Computed values

trigonal VAlC₂ [P3m1], (0001) in-plane biaxial strain of -1%
functional: DFT-PBEsol
volume: 10 Å³/atom

rhombohedral AgAsSe₂ [R3̄m], at p = 0.5 GPa
functional: DFT-PBE
volume: 22 Å³/atom
experiment: AgAsSe2 (R-3m) at ambient pressure: volume = 22.54 Å³/atom (diffraction)

monoclinic HfSiO₄ [P2]
functional: PET-OMat-S (machine-learned potential)
volume: 17 Å³/atom
experiment: HfSiO4 (I41/amd): volume = 10.73 Å³/atom (diffraction)

Cu3Al5 [Pm], +2% uniaxial strain along [100], other dimensions held
functional: DFT-PBE
electronic density of states near the Fermi level (within about 0.2 eV): 0.315 states/eV per atom
axial stress under uniaxial loading (tensile positive): 3.115 GPa

tetragonal HfZrPb₂O₆ [P4mm]
functional: mBJ
electron effective mass m*: 0.37 m₀

tetragonal Cd₂Hf₃Ca₃C₂ [P4̄m2], (001) in-plane biaxial strain of -3%
functional: DFT-r2SCAN
remark: doubtful
strain energy: 19.55 meV/atom

hexagonal HgPbSSe [P6̄m2]
functional: PBE+D3(BJ)
volume: 32 Å³/atom

trigonal NiCo₂Si₆ [P3̄m1]
functional: DFT-PBE
formation energy per atom: -0.5 eV atom⁻¹

monoclinic BiYLi₂S₄ [C2/m]
functional: LAK
formation energy per atom: -1.5 eV atom⁻¹

hexagonal Co₆MgP₄ [P6̄m2]
functional: MACE-MPA-0 (machine-learned potential)
volume: 11 Å³/atom
experiment: volume = 11.62 Å³/atom (diffraction)

BaTiO2S [Pmm2], -1.6% biaxial strain in the (010) plane
functional: MACE-MPA-0+D3(BJ) (machine-learned potential)
lowest optical-branch frequency at the BZ center (negative for an imaginary mode): -68.86 cm^-1

cubic ZnMg₃O₄ [Pm3̄m]
functional: GW (G0W0@PBEsol)
calculated E_g: 4.2 eV